Task: estimate the DFT-r2SCAN result for Sc4Ni3PtSb4 (scandium nickel platinum antimonide) [P-43m].
Answer: volume 19 Å³ per atom

Task: estimate the DFT-HSE06 result for Al2Ga2N3P [P3m1] (-0.8% biaxial strain parallel to (0001)).
Answer: volume 13 Å³ per atom

Task: estimate the DFT-HSE06 result for SnHgAgCuS4 [I-4] (+1.5% biaxial strain parallel to (001)).
Answer: volume 23 Å³ per atom

Q: What does DFT (LDA) give for Sb3O4I [P4/mmm]?
A: The volume is 17 Å³ per atom.

Q: What does DFT (LDA) give for zinc-blende BAs?
A: The volume is 13 Å³ per atom.
Experiment gives it a volume of 13.63 Å³/atom (diffraction).

Q: What does DFT-HSE06 give for V6SiAs [Pm-3]?
A: The volume is 13 Å³ per atom.

Task: estimate the DFT-HSE06 result for HfNb2Rh6Zn3 [Immm].
Answer: volume 15 Å³ per atom

Q: What does HSE06+D3(BJ) give for ZrTiSe4 [P2/m] (-3% biaxial strain in the (100) plane)?
A: The volume is 21 Å³ per atom.
Experiment gives unstrained ZrTiSe4 (P2/m) a volume of 23.13 Å³/atom (diffraction).

Q: What does r2SCAN+D3(BJ) give for CaScZn4 [Pmmm] (+1% biaxial strain in the (001) plane)?
A: The volume is 19 Å³ per atom.

Q: What does PET-MAD-S 1.6 (machine-learned potential) give for Zn3CdSe2Te2 [Pm] (-1.2% biaxial strain parallel to (010))?
A: The volume is 27 Å³ per atom.

Q: What does r2SCAN+SOC give for AlGa2AuSc3Ge2 [Amm2]?
A: The volume is 18 Å³ per atom.

Q: What does SevenNet-l3i5 (machine-learned potential) give for TiPtO4 (titanium platinum oxide) [I41md]?
A: The volume is 11 Å³ per atom.